Calculated properties

formula & space group & system & expt. & functional & remark & average volume per atom [Å^3/atom] \\
\hline
Heusler FeCo$_{2}$Ge & - & - & - & DFT-PBEsol & - & 11.3 \\
YLu2Hg3 & P4/mmm & - & - & DFT (r2SCAN) & - & 24.3 \\
AuTePSe & R3m & - & - & DFT-PBEsol & - & 26.4 \\
AgRb$_{4}$H$_{5}$ & #166 & - & - & hybrid DFT (HSE06) & - & 22.4 \\
CoPbNaH$_{6}$ & #216 & - & - & BEEF-vdW & - & 10.8 \\
Ni$_{3}$GeSe$_{4}$ & #7 & - & - & DFT-PBEsol & - & 19.3 \\
SnO$_{2}$ & #87 & - & SnO2 (P42/mnm): volume 11.92 Å³/atom (diffraction) & rigid-ion Morse (force field) & - & 15.1 \\
Sn$_{8}$Si$_{7}$C & #160 & 1 GPa & - & MACE-MPA-0 (machine-learned potential) & - & 25.6 \\
Hf4Fe3Co & Pmmm & - & - & SevenNet-l3i5 (machine-learned potential) & - & 15.5 \\
In$_{3}$Ag$_{4}$ & #139 & 20 GPa & - & DFT (r2SCAN) & - & 16.9 \\
GaAgTe$_{2}$ & #115 & - & GaAgTe2 (I-42d): volume 29.51 Å³/atom (diffraction) & PET-OMAD-S (machine-learned potential) & - & 30.1 \\
LiSe$_{2}$ & #205 & - & - & r2SCAN-L & - & 21.8 \\
C$_{10}$H$_{6}$Tl$_{2}$F$_{4}$N$_{4}$ & #12 & - & - & r2SCAN+D3(BJ) & - & 12.2 \\
GaAg$_{2}$Ca$_{3}$ & #123 & (100) plane strained biaxially by +1% & - & DFT-PBEsol & - & 24.3 \\
MgCdZn4S6 & P3m1 & - & - & WC & - & 21.1 \\
C$_{2}$N$_{4}$O$_{4}$S$_{3}$ & #15 & - & volume 15.61 Å³/atom (293 K, diffraction) & PET-OMAD-S+D3(BJ) (machine-learned potential) & - & 14.6 \\
Bi$_{2}$FeTa$_{6}$ & #189 & - & - & hybrid DFT (HSE06) & - & 18.5 \\
Zn$_{8}$NbMn$_{3}$ & #156 & - & - & DFT-PBEsol & - & 13.7 \\
Au$_{3}$Pt$_{5}$ & #166 & - & - & DFT (r2SCAN) & - & 16.1 \\
MoVPtS$_{6}$ & #8 & 2 GPa & - & rev-vdW-DF2 & - & 16.9 \\
K$_{4}$RbCsCl$_{6}$ & #12 & - & - & DFT (r2SCAN) & - & 33.7 \\
ordered Cu$_{2}$Zn$_{0.5}$Cd$_{0.5}$GeSSe$_{3}$ & #8 & 1.5 GPa & - & DFT (r2SCAN) & - & 21.1 \\
Sn$_{3}$Pb$_{4}$S$_{6}$Se & #8 & ε_[010] = -2%, uniaxial & - & hybrid DFT (HSE06) & - & 26.3 \\
Al$_{2}$CuCo$_{3}$ & #156 & - & - & EAM (force field) & doubtful: it relaxed to a cell whose proportions differ from the given one's by over 8% & 12.9 \\
Hg2CdTe3 & P-3m1 & - & - & hybrid DFT (HSE06) & - & 28.1 \\
NiAs-type CrTe & #194 & - & volume 21.31 Å³/atom (diffraction) & DFT-PBEsol & - & 20.9 \\
In$_{2}$Ba$_{3}$O$_{6}$ & #139 & ε_[100] = +1.5%, uniaxial & unstrained In2Ba3O6 (I4/mmm): volume 17.33 Å³/atom (diffraction) & DFT (r2SCAN) & - & 17.5 \\
Al$_{3}$Ta$_{2}$ & #63 & 10 GPa & - & DFT-PBEsol & - & 15.3 \\
PdScLiGe & #215 & - & - & DFT-PBEsol & - & 16.0 \\
ordered KCaAs$_{0.25}$P$_{0.75}$ & #25 & - & - & DFT (r2SCAN) & - & 31.9 \\
Ti2FeIr2CuGa2 & P-4m2 & -0.5% biaxial strain in the (001) plane & - & BEEF-vdW & - & 14.1 \\
GaAg$_{2}$In$_{6}$ & #164 & - & - & PET-MAD-S 1.6 (machine-learned potential) & - & 23.7 \\